Computed values

When Be₇PtTe₃₂Zn₂₄(011) [C2, #5] is calculated with DFT-r2SCAN, the surface energy is 0.32 J/m^2. When NbO₄Sc(001) [C2/m, #12] (on: cation) is calculated with DFT-r2SCAN, the adsorption energy for H₂O bound to a cationic metal or metalloid centre is -0.70 eV, the adsorption energy for NH₃ bound to a cationic metal or metalloid centre is -0.77 eV and the E_ads(H₂O) − E_ads(NH₃) on a metal or metalloid ion is 0.07 eV. We ran DFT-r2SCAN on V₂W(001) [Cmme, #67] and found that its electron work function is 4.56 eV. When CaGe₃Pd(110) [Pm3̄n, #223] (alternate slab termination) is calculated with DFT-r2SCAN, the surface energy is 0.70 J/m^2. We ran DFT-r2SCAN on Nb₂O₁₅Sr₄Ti₃(011̄2) [R3̄m, #166] and found that its surface energy is 1.08 J/m^2. When Ca2Pd2Ga [C2/c] is calculated with DFT-r2SCAN, the ΔHf is -0.80 eV atom⁻¹. When CuNdO₃(001) [C2/m, #12] is calculated with DFT-r2SCAN, the surface energy is 0.90 J/m^2. We ran DFT-r2SCAN on GeMgO₆Y₂ [P2₁/c, #14] and found that its calculated band gap Eg is 5.70 eV. We ran r2SCAN+rVV10 on RbVN2 [C2/c] and found that its G-modulus is 15 GPa and its Young's modulus (Y) is 41 GPa. We ran r2SCAN+U on AsMg₈NO₃₁V₁₅ [P1, #1] (remark: the magnetic order is undecided) and found that its largest atomic magnetic moment is 1.93 μ_B, its volume magnetization μ0M is 0.00 T and its lowest energy among non-FM spin configurations, referenced to FM is -26 meV per magnetic atom. When AlRu₆Si₂Ti₃(010) [Fddd, #70] is calculated with DFT-r2SCAN, the electron work function is 4.47 eV. When α-NaFeO2-type HfN₂Sr is calculated with DFT-r2SCAN, the ΔHf is -1.61 eV atom⁻¹. We ran DFT-r2SCAN on Al₈LaTh₃ [Pmmn, #59] and found that its calculated band gap Eg is 0.00 eV. When Ba₂O₇Ta₂ [I4/mmm, #139] is calculated with r2SCAN+rVV10, the crystal density is 7.34 g cm⁻³, the energy relative to competing phases is 145 meV per atom and the cohesive energy is 6.96 eV atom⁻¹. We ran DFT-r2SCAN on Mo₆O₁₆Rb₂Zn₃ [P3̄m1, #164] and found that its mean specific surface energy of the Wulff polyhedron is 0.60 J/m^2, its percentage area of the main crystallographic form in the equilibrium habit is 56 % and its particle elongation (Gibbs–Wulff construction) is 1. We ran r2SCAN+U+rVV10 on BFHO₄V(110) [P1̄, #2] and found that its surface energy is 0.26 J/m^2. We ran DFT-PBEsol on C₁₆Ge₆Sn₂Ta₁₁Ti₉ [R3̄m, #166] and found that its magnetization M is 0.00 μB/atom. When Y8Co4PdSi4I7 [R3m] is calculated with r2SCANh (remark: the magnetic order is undecided), the largest atomic magnetic moment is 1.53 μ_B, the volume magnetization μ0M is 0.02 T and the lowest energy among non-FM spin configurations, referenced to FM is -45 meV per magnetic atom. We ran DFT-r2SCAN on Os3Ir [P63/mmc] and found that its magnetization M is 0.00 μB/atom. When BeCo₅Ga₄ [P4/mmm, #123] is calculated with DFT-r2SCAN, the ΔHf is -0.18 eV atom⁻¹. When Ta2MnCo3 [P63/mmc] is calculated with DFT-r2SCAN, the ΔHf is -0.13 eV atom⁻¹. We ran r2SCAN+rVV10 on BaHf₄Se₁₂Y₂ [P3̄1m, #162] and found that its crystal density is 6.00 g cm⁻³, its energy relative to competing phases is 47 meV per atom and its cohesive energy is 5.47 eV atom⁻¹. When AgCsKNbS₄ [Fdd2, #43] is calculated with r2SCAN+rVV10, the ΔHf is -1.06 eV atom⁻¹. Experiment gives Mg3Sb2 (P-3m1) a bulk modulus of 36.4 GPa (resonant ultrasound spectroscopy). We ran DFT-r2SCAN on anti-La2O3-type Mg₃Sb₂ and found that its B0 is 46 GPa.